Calculated properties

* MnCuNaTeSe (P3m1, No. 156), 1:1 superlattice: SevenNet-0 (machine-learned potential) C44 9.87 GPa, highest phonon frequency at q = 0 for the cell used in the calculation 195.7 cm⁻¹, Poisson's ratio (Hill) 0.342, aggregate compressional wave velocity VP 3.078 km/s, transverse elastic wave velocity in the polycrystal 1.509 km/s, Debye temperature from elastic constants 176.1 K
* Ru3V2Ge2 (R3m, No. 160): PET-OMat-S (machine-learned potential) C44 77.93 GPa, Poisson's ratio (Hill) 0.319, aggregate compressional wave velocity VP 6.032 km/s, transverse elastic wave velocity in the polycrystal 3.108 km/s, Debye temperature from elastic constants 422.6 K
* CuZr4As (P4/mcc, No. 124): PET-OMat-S (machine-learned potential) C44 56.79 GPa, highest phonon frequency at q = 0 for the cell used in the calculation 237.8 cm⁻¹, Poisson's ratio (Hill) 0.342, aggregate compressional wave velocity VP 4.795 km/s, transverse elastic wave velocity in the polycrystal 2.347 km/s, Debye temperature from elastic constants 291.3 K
* Pb2Co (I4/mcm, No. 140): SevenNet-0 (machine-learned potential) C44 16.47 GPa, highest phonon frequency at q = 0 for the cell used in the calculation 144.3 cm⁻¹, Poisson's ratio (Hill) 0.374, aggregate compressional wave velocity VP 2.808 km/s, transverse elastic wave velocity in the polycrystal 1.258 km/s, Debye temperature from elastic constants 152.1 K
* SrCuP (P-6m2): hybrid DFT (HSE06) C44 34.90 GPa, Poisson's ratio (Hill) 0.213, aggregate compressional wave velocity VP 5.234 km/s, transverse elastic wave velocity in the polycrystal 3.159 km/s, Debye temperature from elastic constants 377.0 K
* Ti3Hf3Te4Se2 (R32, No. 155), 1:1 superlattice: PET-MAD-S 1.6 (machine-learned potential) C44 97.58 GPa, Poisson's ratio (Hill) 0.240, aggregate compressional wave velocity VP 4.631 km/s, transverse elastic wave velocity in the polycrystal 2.707 km/s, Debye temperature from elastic constants 324.0 K
* GaAlCr5Mo (P-4m2, No. 115), 2:2 superlattice: MACE-MPA-0 (machine-learned potential) C44 90.09 GPa, Poisson's ratio (Hill) 0.259, aggregate compressional wave velocity VP 6.623 km/s, transverse elastic wave velocity in the polycrystal 3.778 km/s, Debye temperature from elastic constants 534.0 K
* SrMgCu2 (P4/mmm): PET-OMat-S (machine-learned potential) C44 20.81 GPa, highest phonon frequency at q = 0 for the cell used in the calculation 218.4 cm⁻¹, Poisson's ratio (Hill) 0.274, aggregate compressional wave velocity VP 3.939 km/s, transverse elastic wave velocity in the polycrystal 2.197 km/s, Debye temperature from elastic constants 264.2 K
* Bi2Cd2NaK (P-3m1, No. 164): PET-OMAD-S (machine-learned potential) C44 9.39 GPa, highest phonon frequency at q = 0 for the cell used in the calculation 172.9 cm⁻¹, Poisson's ratio (Hill) 0.279, aggregate compressional wave velocity VP 2.309 km/s, transverse elastic wave velocity in the polycrystal 1.278 km/s, Debye temperature from elastic constants 135.4 K
* HfTiFe3As2 (R3m), 1 + 1 superlattice: MACE-MPA-0+D3(BJ) (machine-learned potential) C44 88.99 GPa, highest phonon frequency at q = 0 for the cell used in the calculation 283.7 cm⁻¹, Poisson's ratio (Hill) 0.335, aggregate compressional wave velocity VP 5.916 km/s, transverse elastic wave velocity in the polycrystal 2.945 km/s, Debye temperature from elastic constants 415.8 K
* IrCrNb2 (P4/mmm, No. 123): MACE-MPA-0 (machine-learned potential) C44 50.60 GPa, highest phonon frequency at q = 0 for the cell used in the calculation 263.2 cm⁻¹, Poisson's ratio (Hill) 0.403, aggregate compressional wave velocity VP 5.114 km/s, transverse elastic wave velocity in the polycrystal 2.065 km/s, Debye temperature from elastic constants 278.6 K
* Sc4Au2ZnAl (R-3m): MACE-MPA-0 (machine-learned potential) C44 31.79 GPa, highest phonon frequency at q = 0 for the cell used in the calculation 240.8 cm⁻¹, Poisson's ratio (Hill) 0.302, aggregate compressional wave velocity VP 4.225 km/s, transverse elastic wave velocity in the polycrystal 2.248 km/s, Debye temperature from elastic constants 277.8 K
* wurtzite gallium mononitride: DFT (r2SCAN) C44 97.09 GPa, Poisson's ratio (Hill) 0.257, theoretical Vickers hardness (Hv, empirical model) 16.96 GPa, aggregate compressional wave velocity VP 7.519 km/s, transverse elastic wave velocity in the polycrystal 4.298 km/s, Debye temperature from elastic constants 631.1 K [measured: C44 105 GPa (single crystal, 300 K), Poisson's ratio 0.183 (298 K), Vickers hardness 12 GPa (wurtzite, single crystal, 2 N load, average, as-grown, Vickers indentation), longitudinal speed of sound 7.799 km/s (single crystal, average of measured single-crystal elastic constants), transverse speed of sound 4.44 km/s (from the single-crystal elastic constants), Debye temperature 600 K (298 K)]
* Ag2CaSrAs2 (P-3m1, No. 164): DFT (r2SCAN) C44 28.70 GPa, Poisson's ratio (Hill) 0.256, aggregate compressional wave velocity VP 4.222 km/s, transverse elastic wave velocity in the polycrystal 2.418 km/s, Debye temperature from elastic constants 278.8 K
* Fe2CoPdNi4 (P4/mmm), 1 + 1 superlattice: EAM (force field) C44 96.38 GPa, Poisson's ratio (Hill) 0.332, aggregate compressional wave velocity VP 5.012 km/s, transverse elastic wave velocity in the polycrystal 2.512 km/s, Debye temperature from elastic constants 369.4 K
* AlZn2Rh4Ti (P4/mmm, No. 123): PET-MAD-S 1.6 (machine-learned potential) C44 102.6 GPa, Poisson's ratio (Hill) 0.279, aggregate compressional wave velocity VP 5.640 km/s, transverse elastic wave velocity in the polycrystal 3.124 km/s, Debye temperature from elastic constants 433.9 K
* Pb2SrBaBr2 (R-3m, No. 166), 2:2 superlattice: SevenNet-l3i5 (machine-learned potential) C44 12.71 GPa, Poisson's ratio (Hill) 0.407, aggregate compressional wave velocity VP 2.277 km/s, transverse elastic wave velocity in the polycrystal 0.902 km/s, Debye temperature from elastic constants 90.91 K
* SnCr3 (P6_3/mmc, No. 194): PET-OMat-S (machine-learned potential) C44 60.71 GPa, highest phonon frequency at q = 0 for the cell used in the calculation 278.4 cm⁻¹, Poisson's ratio (Hill) 0.325, aggregate compressional wave velocity VP 5.304 km/s, transverse elastic wave velocity in the polycrystal 2.702 km/s, Debye temperature from elastic constants 372.6 K
* MgHf2C (R-3m): PET-MAD-S 1.6 (machine-learned potential) C44 36.86 GPa, Poisson's ratio (Hill) 0.227, aggregate compressional wave velocity VP 4.300 km/s, transverse elastic wave velocity in the polycrystal 2.555 km/s, Debye temperature from elastic constants 321.8 K
* AuCuTi (P6/mmm, No. 191), 1:1 superlattice: PET-OMat-S (machine-learned potential) C44 22.90 GPa, Poisson's ratio (Hill) 0.359, aggregate compressional wave velocity VP 4.172 km/s, transverse elastic wave velocity in the polycrystal 1.958 km/s, Debye temperature from elastic constants 263.1 K
* Cd2NaKSb2 (P-3m1, No. 164): PET-OMAD-S (machine-learned potential) C44 11.30 GPa, Poisson's ratio (Hill) 0.263, aggregate compressional wave velocity VP 2.830 km/s, transverse elastic wave velocity in the polycrystal 1.605 km/s, Debye temperature from elastic constants 172.9 K
* CeAgOS (P4/nmm): MACE-MPA-0 (machine-learned potential) C44 38.37 GPa, highest phonon frequency at q = 0 for the cell used in the calculation 370.8 cm⁻¹, Poisson's ratio (Hill) 0.276, aggregate compressional wave velocity VP 4.394 km/s, transverse elastic wave velocity in the polycrystal 2.443 km/s, Debye temperature from elastic constants 309.8 K
* NiAs-type baria: PET-OMAD-S (machine-learned potential) C44 24.41 GPa, Poisson's ratio (Hill) 0.326, aggregate compressional wave velocity VP 4.149 km/s, transverse elastic wave velocity in the polycrystal 2.110 km/s, Debye temperature from elastic constants 258.7 K [measured: BaO (Fm-3m): Debye temperature 320 K; BaO (rock salt, Fm-3m): Poisson's ratio 0.287 (296 K, adiabatic, Hill average of single-crystal constants, ultrasonic pulse), longitudinal speed of sound 4.523 km/s (298 K, adiabatic, Hill average of single-crystal constants, ultrasonic pulse), transverse speed of sound 2.476 km/s (296 K, adiabatic, Hill average of single-crystal constants, ultrasonic pulse)]
* Co4ZrMg (F-43m, No. 216): rVV10 C44 72.17 GPa, largest local magnetic moment (spin contribution) 0.986 Bohr magnetons, magneto-crystalline anisotropy energy per atom (positive values indicate an easy axis) 0.000 meV/atom, Ku 0.000 MJ/m³, M_orb for the most magnetic atomic species 0.072 Bohr magnetons, Poisson's ratio (Hill) 0.319
* SmSc2Pd3 (P4/mmm): MACE-MPA-0 (machine-learned potential) C44 26.83 GPa, highest phonon frequency at q = 0 for the cell used in the calculation 197.2 cm⁻¹, Poisson's ratio (Hill) 0.355, aggregate compressional wave velocity VP 3.995 km/s, transverse elastic wave velocity in the polycrystal 1.893 km/s, Debye temperature from elastic constants 235.0 K
* PtCs2H2 (I4/mmm, No. 139): PET-MAD-S 1.6+D3(BJ) (machine-learned potential) C44 3.14 GPa, highest phonon frequency at q = 0 for the cell used in the calculation 1947 cm⁻¹, Poisson's ratio (Hill) 0.293
* CdZnRu4Y6 (P4/mmm, No. 123), 1:1 superlattice: PET-OMAD-S (machine-learned potential) C44 35.51 GPa, Poisson's ratio (Hill) 0.309, aggregate compressional wave velocity VP 4.280 km/s, transverse elastic wave velocity in the polycrystal 2.252 km/s, Debye temperature from elastic constants 274.1 K
* HgGeSb2 (I-42d, No. 122): SevenNet-l3i5 (machine-learned potential) C44 12.98 GPa, Poisson's ratio (Hill) 0.358, aggregate compressional wave velocity VP 2.740 km/s, transverse elastic wave velocity in the polycrystal 1.288 km/s, Debye temperature from elastic constants 134.8 K
* Pt2Al (I4/mmm): EAM (force field) (remark: doubtful: it relaxed to a cell whose proportions differ from the given one's by over 8%) C44 60.56 GPa, Poisson's ratio (Hill) 0.377, aggregate compressional wave velocity VP 4.191 km/s, transverse elastic wave velocity in the polycrystal 1.864 km/s, Debye temperature from elastic constants 253.1 K
* GaInTiHf (P4mm, No. 99): PET-OMat-S (machine-learned potential) C44 71.98 GPa, highest phonon frequency at q = 0 for the cell used in the calculation 234.2 cm⁻¹, Poisson's ratio (Hill) 0.283, aggregate compressional wave velocity VP 4.309 km/s, transverse elastic wave velocity in the polycrystal 2.372 km/s, Debye temperature from elastic constants 295.8 K
* Zn2RbCsSb2 (P-3m1, No. 164): PET-OMat-S (machine-learned potential) C44 9.77 GPa, highest phonon frequency at q = 0 for the cell used in the calculation 183.2 cm⁻¹, Poisson's ratio (Hill) 0.208, aggregate compressional wave velocity VP 3.142 km/s, transverse elastic wave velocity in the polycrystal 1.907 km/s, Debye temperature from elastic constants 189.5 K
* Sn4AuSb (R-3m, No. 166): PET-OMat-S (machine-learned potential) C44 2.90 GPa, highest phonon frequency at q = 0 for the cell used in the calculation 122.2 cm⁻¹, Poisson's ratio (Hill) 0.457, aggregate compressional wave velocity VP 2.473 km/s, transverse elastic wave velocity in the polycrystal 0.696 km/s, Debye temperature from elastic constants 76.95 K